According to GGA-PBEsol, FeCu₄In in #216 (remark: not the ground state) has an elastic tensor component C44 of 51.33 GPa, a largest atomic spin magnetic moment of 2.981 Bohr magnetons, a VRH Poisson's ratio of 0.379, an isotropic aggregate V_P of 4.590 km s⁻¹, a transverse acoustic velocity v_T in polycrystalline form of 2.026 km s⁻¹ and a Debye temperature from elastic constants of 288.4 K. At the GGA-PBEsol level, platinum(II) oxide in #131 shows an elastic tensor component C44 of 37.88 GPa, a VRH Poisson's ratio of 0.411, an isotropic aggregate V_P of 4.398 km s⁻¹, a transverse acoustic velocity v_T in polycrystalline form of 1.706 km s⁻¹ and a Debye temperature from elastic constants of 247.0 K. According to GGA-PBEsol, PbTe in P63/mmc has an elastic tensor component C44 of 38.49 GPa, a VRH Poisson's ratio of 0.295, an isotropic aggregate V_P of 2.915 km s⁻¹, a transverse acoustic velocity v_T in polycrystalline form of 1.573 km s⁻¹ and a Debye temperature from elastic constants of 161.4 K. Measurements on PbTe (Fm-3m) find a Poisson's ratio of 0.26 and a transverse speed of sound of 1610 m/s, or 1.61 km/s (300 K, ultrasonic pulse-echo). Measurements on PbTe (NaCl type, Fm-3m) find a longitudinal speed of sound of 2900 m/s, or 2.9 km/s. Measurements on PbTe (rocksalt, Fm-3m) find a Debye temperature of 168 K (single crystal, calorimetric, thermal relaxation calorimetry). At the PET-OMat-S (machine-learned potential) level, Zr₂Ir₃Al₂ in #166 shows an elastic tensor component C44 of 35.84 GPa, a VRH Poisson's ratio of 0.367, an isotropic aggregate V_P of 4.612 km s⁻¹, a transverse acoustic velocity v_T in polycrystalline form of 2.112 km s⁻¹ and a Debye temperature from elastic constants of 272.0 K. According to vdW-DF2, CuIn₂AsTe₂ in #119 has an elastic tensor component C44 of 22.06 GPa, a VRH Poisson's ratio of 0.293, an isotropic aggregate V_P of 3.295 km s⁻¹, a transverse acoustic velocity v_T in polycrystalline form of 1.784 km s⁻¹ and a Debye temperature from elastic constants of 183.2 K. According to GGA-PBEsol, Mg3Mn2HgSe6 in P3m1 (remark: not the ground state) has an elastic tensor component C44 of 12.03 GPa, a largest atomic spin magnetic moment of 4.335 Bohr magnetons, a VRH Poisson's ratio of 0.380, an isotropic aggregate V_P of 3.877 km s⁻¹, a transverse acoustic velocity v_T in polycrystalline form of 1.708 km s⁻¹ and a Debye temperature from elastic constants of 193.7 K. According to MACE-MPA-0 (machine-learned potential), MgAl2TiO6 in R3 has an elastic tensor component C44 of 89.51 GPa, a VRH Poisson's ratio of 0.275, an isotropic aggregate V_P of 9.139 km s⁻¹, a transverse acoustic velocity v_T in polycrystalline form of 5.093 km s⁻¹ and a Debye temperature from elastic constants of 795.7 K. According to GGA-PBEsol, MgHfRhGa in F-43m has an elastic tensor component C44 of 70.96 GPa, a VRH Poisson's ratio of 0.354, an isotropic aggregate V_P of 4.436 km s⁻¹, a transverse acoustic velocity v_T in polycrystalline form of 2.107 km s⁻¹ and a Debye temperature from elastic constants of 277.3 K. At the PET-OMAD-S (machine-learned potential) level, TaMoN in #129 shows an elastic tensor component C44 of 143.0 GPa, a VRH Poisson's ratio of 0.278, an isotropic aggregate V_P of 6.261 km s⁻¹, a transverse acoustic velocity v_T in polycrystalline form of 3.472 km s⁻¹ and a Debye temperature from elastic constants of 501.2 K. At the MACE-MPA-0 (machine-learned potential) level, Hf3NbN4 in P-6m2 shows an elastic tensor component C44 of 147.2 GPa, a VRH Poisson's ratio of 0.265, an isotropic aggregate V_P of 6.366 km s⁻¹, a transverse acoustic velocity v_T in polycrystalline form of 3.598 km s⁻¹ and a Debye temperature from elastic constants of 529.6 K. At the GGA-PBEsol level, BaBe₂PAs in #107 shows an elastic tensor component C44 of 43.73 GPa, a VRH Poisson's ratio of 0.228, an isotropic aggregate V_P of 5.174 km s⁻¹, a transverse acoustic velocity v_T in polycrystalline form of 3.073 km s⁻¹ and a Debye temperature from elastic constants of 384.7 K. At the PET-MAD-S 1.6 (machine-learned potential) level, Pd₈Ga in #139 shows an elastic tensor component C44 of 63.68 GPa, a VRH Poisson's ratio of 0.402, an isotropic aggregate V_P of 4.317 km s⁻¹, a transverse acoustic velocity v_T in polycrystalline form of 1.746 km s⁻¹ and a Debye temperature from elastic constants of 239.9 K.